Simulation summary

HSE06 gives hexagonal LaPd3Ni2 (P6/mmm) (remark: doubtful: it includes the strain energy of another functional's geometry) a formation energy per atom of -0.47 eV atom⁻¹. WC predicts that orthorhombic W2RuPt (Pmmm) has a D(E) averaged from about 0.2 eV below to about 0.2 eV above EF of 0.579 states/eV per atom and an average band velocity magnitude at EF of 5.080 10⁵ m/s. BLYP predicts that monoclinic Zr2Ta2C3 (C2/m) (remark: doubtful: it includes the strain energy of another functional's geometry) has a formation energy per atom of -0.80 eV atom⁻¹. r²SCAN predicts that orthorhombic Nb3V (Cmcm) has an a-axis lattice constant of 8.834 angstrom, a unit cell dimension b of 9.398 angstrom, a c-axis lattice parameter of 3.249 angstrom, a density ρ of 8.117 g/cm³, an average nearest-neighbour interatomic distance of 2.716 angstrom and a minimum distance from V to its nearest neighbors of 2.690 angstrom. r²SCAN predicts that AgAlS2 (P3m1) (+3% shear strain between [1-100] and [0001]) has a computed Eg^dir of 2.362 eV. In experiments on unstrained AgAlS2 (I-42d), the band gap is 3.13 eV (single crystal, room-temperature gap). AM05 gives triclinic In8GaSi (P1) (remark: doubtful: it includes the strain energy of another functional's geometry) a formation energy per atom of 0.09 eV atom⁻¹. Stillinger-Weber (force field) gives hexagonal HgZnS2 (P6_3mc) a cell volume per atom of 22.3 A^3/atom. AM05+SOC gives hexagonal Hf4MoN3 (P6_3/mmc) a D(E) averaged from about 0.4 eV below to about 0.4 eV above EF of 0.566 states/eV per atom. rVV10 predicts that C10H24N2NiO6 (C2) has a highest spin moment of any atom of 1.604 μ_B. HSE06 predicts that Cu4Zn2SnGeSe8 (C2) (at 1.5 GPa) (remark: doubtful: the cell may not be fully relaxed) has an a-axis lattice constant of 7.968 angstrom, a unit cell dimension b of 11.18 angstrom, a c-axis lattice parameter of 7.975 angstrom, a density ρ of 5.646 g/cm³, an average nearest-neighbour interatomic distance of 2.413 angstrom and a relative change in volume ΔV/V0 of -2.635 %. LDA gives orthorhombic HfZrTa2NbC5 (Imm2) a computed energy band gap of 0.00 eV. r²SCAN predicts that NbMoGa6 (P4/mmm) (on the lattice of NbMoAl6) has a stiffness matrix element C13 of 72.20 GPa, a stiffness matrix element C33 of 281.2 GPa, a stiffness matrix element C44 of 87.53 GPa, a highest spin moment of any atom of 0.799 μ_B, a ν (Hill average) of 0.245 and a polycrystalline longitudinal sound velocity of 5.587 km/s.